Simulation summary

Mn3Se4 (Fd-3m) by HSE12s -> calculated band-gap energy 0.0 eV
Ti2MoGe6 (C222), (001)-plane biaxial strain: +1% by r2SCAN -> average DOS within approximately ±0.2 eV of the Fermi level 0.311 states/eV per atom, elastic strain energy 2.970 meV/atom, mean biaxial stress (tension positive) 2.966 GPa
Sc8Si (I4/mmm) by r2SCAN -> mean atomic volume 23 Å³ per atom
silver thioarsenate (Ag3AsS4) (Pmn21), under +2.25% shear between [100] and [010] by PBEsol+D3(BJ) -> calculated lowest direct bandgap 0.543 eV
MnFe2Co (I4/mmm) by r2SCAN-L -> magnetization M 1.3 μB per atom
ZrSiSe4 (I41/amd) by LDA -> mean atomic volume 24 Å³ per atom
InCuO (P21/m) by r2SCAN -> shortest Cu nearest-neighbour distance 1.829 Å, maximum distance from Cu to its first-shell neighbors 1.873 Å
chromium diboride (CrB2) (Cmmm), ↑↑↓↓ spin order by PBEsol -> highest spin moment of any atom 1.143 Bohr magnetons, energy relative to the ferromagnetically initialized state -29.60 meV per Cr atom, average DOS within approximately ±0.4 eV of the Fermi level 0.596 states/eV per atom [measured: CrB2 (hexagonal C32 (AlB2-type), P6/mmm): ordered moment 0.5 μB (single crystal, for Cr, neutron scattering)]
GaAl4N5 (I4/m), uniaxially strained by -1.5% along [100] by PBEsol -> mean atomic volume 8 Å³ per atom
Y2Ga4ScAlN8 (Amm2), uniaxially strained by -2% along [001] by r2SCAN -> median energy of optical excitations 6.445 eV
graphite (carbon) (P63/mmc), uniaxially strained by +0.75% along [1-100] by r2SCAN+rVV10 -> mean transverse strain ε_trans -0.022 %
VCu3 (Pm-3m) by PBEsol+SOC -> average DOS within approximately ±0.2 eV of the Fermi level 0.659 states/eV per atom, highest spin moment of any atom 2.090 Bohr magnetons, magnitude of the largest atomic orbital magnetic moment 0.012 Bohr magnetons
Fr3HBr2 (P-3m1) by r2SCAN -> electron effective mass m* 0.44 m0
ScCu2O4 (I41/a) by r2SCAN -> mean atomic volume 10 Å³ per atom
palmierite-type strontium orthovanadate, uniaxially strained by +1.5% along [1-100] by PBEsol (remark: doubtful) -> electron effective mass m* 1.98 m0
NaLi2AgI4 (Ama2) by HSE06 -> formation energy -1.2 eV/atom
HfFePtSi2 (I-4m2) by r2SCAN (remark: without LO-TO splitting) -> highest Γ-point phonon frequency 567 cm-1
Ni6Cu5Al (Immm) by r2SCAN -> a-axis length 3.590 Å, unit-cell edge length b 6.866 Å, c 10.73 Å, density ρ 8.754 g/cc, nearest-neighbor distance averaged over all atoms 2.468 Å, shortest Ni nearest-neighbour distance 2.460 Å
ThOF2 (Pmmn) by r2SCAN -> formation energy -4.3 eV/atom [measured: ThOF2 (phase not stated): formation enthalpy -1669 kJ/mol (298 K)]
L10 NiPt (P4/mmm), (100)-plane biaxial strain: -1.2% by r2SCAN+SOC -> magnetization M 0.6 μB per atom [measured: unstrained Ni0.5Pt0.5 (alloy, Fm-3m): saturation moment per atom 0.22 μB (average moment per atom)]
Zr4Co3NiSi4 (I-42m) by PBEsol -> average DOS within approximately ±0.4 eV of the Fermi level 1.155 states/eV per atom
EuNi4Sb2 (R-3m) by HSE06 -> average DOS within approximately ±0.2 eV of the Fermi level 0.333 states/eV per atom, spin polarization near the Fermi level -2.04 %, highest spin moment of any atom 6.949 Bohr magnetons
rock-salt SnTe (Fm-3m), +0.5% uniaxial strain along [111] by PBEsol -> elastic strain energy 0.073 meV/atom, longitudinal stress in uniaxial tension (+) or compression (−) 0.215 GPa
KBiCl6 (R-3m) by WC -> mean atomic volume 33 Å³ per atom